Rb2As4O7 [C2] by r²SCAN => mean atomic volume 21.7 Å^3/atom
LiCuAl2Se4 [Pc] by HSE => mean atomic volume 22.6 Å^3/atom
rubidium manganese oxide (RbMn₃O₆) [Cmcm] by r²SCAN => mean atomic volume 14.6 Å^3/atom
AuSnF8 [Cc] by r²SCAN => mean atomic volume 14.0 Å^3/atom
thallium lutetium scandium oxide (TlLu₆Sc₅O₁₈) [P1] by HSE => mean atomic volume 12.3 Å^3/atom
Sr-Al compound SrAl₄ [I4/mmm] by r²SCAN => mean atomic volume 22.2 Å^3/atom
Sm-Mg-Ni-Cd compound Sm₄Mg₁₄Ni₃Cd₃ [Pm] by r²SCAN => mean atomic volume 22.2 Å^3/atom
Fe-Co-Ni-Cu compound Fe₂Co₄NiCu [I4/mmm] by r²SCAN => mean atomic volume 11.2 Å^3/atom
Ba₂SrTeO₆ [I4/m] by r²SCAN => mean atomic volume 15.9 Å^3/atom
(C₂H₃N₃)₂(I₂) [P1̄] by r2SCAN+D4 => mean atomic volume 13.8 Å^3/atom
barium lanthanum indium selenide (Ba₂LaInSe₅) [Cmc2₁] by r2SCAN+rVV10 => mean atomic volume 30.9 Å^3/atom
Fe₂GeO₅ [I4₁/amd] by r2SCAN+U => mean atomic volume 12.1 Å^3/atom
strontium lanthanum tantalum arsenide (SrLa₂TaAs₅) [P2₁/m] by r²SCAN => mean atomic volume 24.2 Å^3/atom
Y-In compound Y₃In [Pm3̄m], spin-unpolarized by GGA-PBE => mean atomic volume 28.8 Å^3/atom
mercuric bromide [Cmc2₁] by rev-vdW-DF2 => mean atomic volume 32.3 Å^3/atom; vs experimental value: volume = 32.73 Å³/atom (diffraction)
α-arsenic telluride by r2SCAN+D4 => mean atomic volume 29.6 Å^3/atom; vs experimental value: volume = 28.35 Å³/atom (300 K, diffraction)
potassium rhodium germanide (KRh₂Ge₂) [I4/mmm] by r²SCAN => mean atomic volume 20.4 Å^3/atom
KNaB₂S₄ [P1̄] by r²SCAN => mean atomic volume 20.8 Å^3/atom
gallium iodate [P6₃] by r2SCAN+rVV10 => mean atomic volume 13.8 Å^3/atom; vs experimental value: volume = 14.56 Å³/atom (290 K, diffraction)
cesium metaphosphate [Pbcm] by r²SCAN => mean atomic volume 20.9 Å^3/atom
sodium chromium titanium oxide (NaCrTi₃O₈) [Cm] by r2SCAN+U => mean atomic volume 11.1 Å^3/atom
vanadium manganese phosphide (VMn₄P₄) [I4/m] by GGA-PBEsol => mean atomic volume 12.3 Å^3/atom
calcium carbonate [P1̄] by r²SCAN => mean atomic volume 12.0 Å^3/atom; vs experimental value: volume = 12.03 Å³/atom (295 K, diffraction)
cubic BaSnO3 [Pm-3m] by r²SCAN => mean atomic volume 14.1 Å^3/atom; vs experimental value: volume = 13.87 Å³/atom (diffraction)
K₂(AsF₆)F [C2/m] by r²SCAN => mean atomic volume 15.8 Å^3/atom
cerium cobalt silicide (Ce₂Co₃Si) [R3̄m] by GGA-PBE => mean atomic volume 15.3 Å^3/atom
KSrRuO4 [Cmcm] by r²SCAN => mean atomic volume 13.8 Å^3/atom
marcasite osmium dinitride by r²SCAN => mean atomic volume 9.1 Å^3/atom
NpPS [P2₁/m] by r²SCAN => mean atomic volume 20.7 Å^3/atom
copper manganese fluoride (CuMnF₆) [P1̄] by r²SCAN => mean atomic volume 11.4 Å^3/atom
cesium copper iodide (CsCu₂I₃) [F4̄3m] by r2SCAN+rVV10 => mean atomic volume 36.6 Å^3/atom; vs experimental value: CsCu2I3 (Cmcm): volume = 34.94 Å³/atom (diffraction)
Na2PtP [P63/mmc] by r²SCAN => mean atomic volume 18.7 Å^3/atom